DFT results

Task: estimate the WC result for the (0001) surface of Cu2Ir (P-3m1) (18.8 Å film).
Answer: workfunction 5.25 eV

Q: What does r2SCAN give for FeO (Fm-3m)?
A: The average DOS within approximately ±0.4 eV of the Fermi level is 0.674 states/eV per atom, the spin polarisation in the vicinity of the Fermi level is -99.77 % and the maximum site-projected spin moment is 3.678 Bohr magnetons.
When it is measured, the ordered moment is 4.03 μB (for Fe, for the composition Fe₀.₉₉O, at 8 K, by neutron diffraction, on a powder).

Task: estimate the r2SCAN+SOC result for hexagonal WC.
Answer: average DOS within approximately ±0.4 eV of the Fermi level 0.142 states/eV per atom

Q: What does LDA give for BiIn (P4/nmm)?
A: The average DOS within approximately ±0.4 eV of the Fermi level is 0.356 states/eV per atom.